First-principles data

NaLaPbSeTe2 [#63] by r²SCAN -> volume 31.8 Å³ per atom
InVHfC [#164] by r2SCAN+D3(BJ) -> volume 15.3 Å³ per atom
BiZnS2Cl [#12] by GGA-PBEsol -> volume 20.9 Å³ per atom
AlCuNiZr [#186] by rVV10 -> volume 15.4 Å³ per atom
Mg2SiGeP3Bi [#1] by r2SCAN+SOC -> volume 23.9 Å³ per atom
W3Ti [#71] by HSE -> volume 15.8 Å³ per atom
NbLaSr2O6 [#12] by LDA -> volume 14.5 Å³ per atom
GaCoPdTi [#216] by HSE12s -> volume 14.1 Å³ per atom
Ge2SiC [#25] by PET-MAD-S 1.6 (machine-learned potential) (remark: doubtful: it relaxed to a cell whose proportions differ from the given one's by over 8%) -> volume 15.9 Å³ per atom
Pb5ZnS6 [P-3m1] by HSE -> volume 24.7 Å³ per atom
Cu3Au-type Ni3Mn by MACE-MPA-0 (machine-learned potential) -> volume 11.4 Å³ per atom [measured: volume 11.60 Å³/atom (diffraction)]
AlB2N3 [#44], uniaxial strain ε = -1.5% along [010] by GGA-PBEsol -> volume 7.2 Å³ per atom